VPd3 (space group P63/mmc); DFT (LDA); net moment: 0.00 μB per atom
Pb2UP2O10 (space group C2/m); MACE-MPA-0 (machine-learned potential) (remark: doubtful: it relaxed to a cell whose proportions differ from the given one's by over 8%); volume: 17.0 Å³ per atom [lab value: Pb2UP2O10 (P-1): volume 15.35 Å³/atom (diffraction)]
ScGe2SbTe5 (space group P3m1), -1% biaxial strain in the (0001) plane; r2SCAN+rVV10; strain normal to the (0001) plane: 0.722 %
Ca4Ti3O10 (space group I4/mmm), under 20 GPa pressure; DFT-r2SCAN; volume: 10.8 Å³ per atom
PbMoF6 (space group R-3m); DFT-PBEsol; volume: 13.7 Å³ per atom
Mo2S2SeTe (space group P3m1); GW (G0W0 from PBE); computed band gap: 0.95 eV
double perovskite Ca2CoWO6, AFM stacking of FM (001) layers; DFT-r2SCAN; net moment: 0.00 μB per atom
RuB (space group P-6m2), -0.8% uniaxial strain along [11-20]; DFT-HSE06; density of states within about 0.2 eV of the Fermi level: 0.187 states/eV per atom; mean Fermi velocity: 9.568 10⁵ m/s